{"compound": "V2Pd3Pt3", "space_group": "Pmmm", "method": "HSE06", "average volume per atom [A^3/atom]": 14.6}
{"compound": "cubic Laves phase NbCo₂", "system": "ε_[001] = -3%, uniaxial", "method": "PET-OMat-S (machine-learned potential)", "average volume per atom [A^3/atom]": 12.5, "experiment": "unstrained NbCo2 (Fd-3m): volume 12.95 Å³/atom (diffraction)"}
{"compound": "As2 Ge1 Hf6", "space_group": "P6̄", "method": "GGA-PBEsol", "average volume per atom [A^3/atom]": 18.7}
{"compound": "Bi1 Sb1 Sc2", "space_group": "R3̄m", "method": "SOGGA", "average volume per atom [A^3/atom]": 25.1}
{"compound": "Fe6ZnGe", "space_group": "P4/mmm", "method": "PET-OMat-S (machine-learned potential)", "average volume per atom [A^3/atom]": 12.1}
{"compound": "La3CuSiS7", "space_group": "P63", "method": "GGA-PBEsol", "average volume per atom [A^3/atom]": 21.7}
{"compound": "C3 Si2 Sn7", "space_group": "P3m1", "method": "r²SCAN", "average volume per atom [A^3/atom]": 21.7}
{"compound": "Au1 Fe1", "space_group": "R3̄m", "system": "AFM stacking of FM (0001) layers", "method": "r²SCAN", "average volume per atom [A^3/atom]": 15.3}
{"compound": "Al1 Cr1", "space_group": "Pm3̄m", "method": "r²SCAN", "average volume per atom [A^3/atom]": 14.5}
{"compound": "L12 Pt₃Sn", "method": "HSE12s", "average volume per atom [A^3/atom]": 16.1, "experiment": "volume 16.00 Å³/atom (diffraction)"}
{"compound": "Co9Cu5", "space_group": "Amm2", "system": "+3.6% biaxial strain in the (001) plane", "method": "SevenNet-0 (machine-learned potential)", "average volume per atom [A^3/atom]": 11.5}
{"compound": "Ge4 Ni1 Ru1 Y2", "space_group": "Amm2", "method": "r²SCAN", "average volume per atom [A^3/atom]": 18.4}
{"compound": "Al4 Cu1 Ni2", "space_group": "R3m", "method": "r²SCAN", "average volume per atom [A^3/atom]": 13.2}
{"compound": "Al1 Rh1 Ru1 Ti1", "space_group": "F4̄3m", "system": "-1.2% (110) biaxial strain", "method": "MS0", "average volume per atom [A^3/atom]": 13.6}
{"compound": "As2 O9 S2", "space_group": "P2₁/c", "system": "at 1.5 GPa", "method": "HSE06+D3(BJ)", "average volume per atom [A^3/atom]": 12.9, "experiment": "As2 O9 S2 (P21/c) at ambient pressure: volume 14.13 Å³/atom (diffraction)"}
{"compound": "Ba2 Bi2 Cd1", "space_group": "Cmc2₁", "method": "GGA-PBEsol", "average volume per atom [A^3/atom]": 38.4}
{"compound": "Cl1 Hg1 I3 In2 Pb1", "space_group": "P1", "system": "Cm-type order, 37% pairs of dissimilar atoms", "method": "MACE-MPA-0 (machine-learned potential)", "average volume per atom [A^3/atom]": 40.8}
{"compound": "Ca1 F4 H2", "space_group": "Fddd", "method": "r²SCAN", "average volume per atom [A^3/atom]": 10.5}
{"compound": "Ba4 Bi1 Ni1 O8", "space_group": "Cmmm", "system": "ε_[001] = +3%, uniaxial", "method": "r²SCAN", "average volume per atom [A^3/atom]": 16.3}
{"compound": "Cd6 Se1 Te5", "space_group": "P3m1", "method": "r²SCAN", "average volume per atom [A^3/atom]": 34.3}
{"compound": "As1 Bi1 Sb2 Sc4", "space_group": "P2/m", "method": "MACE-MPA-0 (machine-learned potential)", "average volume per atom [A^3/atom]": 24.7}
{"compound": "Co2 Ga2 Sn1", "space_group": "P3̄m1", "method": "LDA", "average volume per atom [A^3/atom]": 14.2}
{"compound": "Cd1 Hg1 Mg2 Te4", "space_group": "I4̄", "method": "GGA-PBEsol", "average volume per atom [A^3/atom]": 33.9}
{"compound": "O4 Rb3 Tc1", "space_group": "I4̄2m", "system": "ε_[100] = -2%, uniaxial", "method": "GGA-PBEsol", "average volume per atom [A^3/atom]": 20.7}
{"compound": "Co3 Ge1 Pd1 Si3", "space_group": "R3", "method": "GGA-PBEsol", "average volume per atom [A^3/atom]": 11.8}
{"compound": "Cu1 In1 Sn1", "space_group": "P4₂/mmc", "method": "GGA-PBEsol", "average volume per atom [A^3/atom]": 20.9}
{"compound": "Fe1 Si2", "space_group": "Cmce", "system": "-3% (100) biaxial strain", "method": "PET-MAD-S 1.6 (machine-learned potential)", "average volume per atom [A^3/atom]": 11.6, "experiment": "unstrained Fe1 Si2 (Cmce): volume 12.54 Å³/atom (diffraction)"}
{"compound": "Al4 As4 B1 Sb1", "space_group": "I4̄m2", "method": "PET-OMat-S (machine-learned potential)", "average volume per atom [A^3/atom]": 22.7}
{"compound": "Co5 Cr2 Mn1", "space_group": "Cmmm", "method": "SOGGA", "average volume per atom [A^3/atom]": 10.1}
{"compound": "Co3 Fe5 Ni1 Pd1", "space_group": "Cm", "system": "ε_[010] = +1.5%, uniaxial", "method": "EAM (force field)", "average volume per atom [A^3/atom]": 11.8}
{"compound": "As1 Sc4 Te4", "space_group": "I4/m", "method": "r²SCAN", "average volume per atom [A^3/atom]": 27.0}
{"compound": "Hg1 Mg2 S1 Se3 Zn1", "space_group": "Cm", "system": "at 4.5 GPa", "method": "HSE06", "average volume per atom [A^3/atom]": 23.5}